Simulation summary

WC run on Fe3Co2Pd (space group No. 164) finished: theoretical band gap = 0.00 eV
LDA run on Ti5Ge3 (space group No. 193), under biaxial strain of -3% in the (11-20) plane finished: theoretical band gap = 0.00 eV [expt.: unstrained Ti5Ge3 (P63/mcm): band gap = 0 eV (metallic, no gap)]
PBEsol run on Sn3Ge2Pb (space group P3m1) finished: theoretical band gap = 0.00 eV
RPBE run on LiNbO3-type MgSiO3, under biaxial strain of -2.4% in the (0001) plane finished: theoretical band gap = 5.38 eV [expt.: unstrained MgSiO3 (enstatite, Pbca): band gap = 8.8 eV (300 K, normal-incidence specular reflectance)]
SCAN run on PbGe (space group P-3m1) finished: theoretical band gap = 0.00 eV
r2SCAN+rVV10 run on TaWMo2N4 (space group No. 25) finished: theoretical band gap = 0.00 eV
SCAN run on W3Ge2Si4 (space group No. 8) finished: theoretical band gap = 0.00 eV
GW (G₀W₀@PBE) run on MgGeN2 (space group P3m1), +1% biaxial strain in the (0001) plane finished: theoretical band gap = 0.84 eV [expt.: MgGeN2 (Pna21): band gap = 4.28 eV (film, optical transmittance)]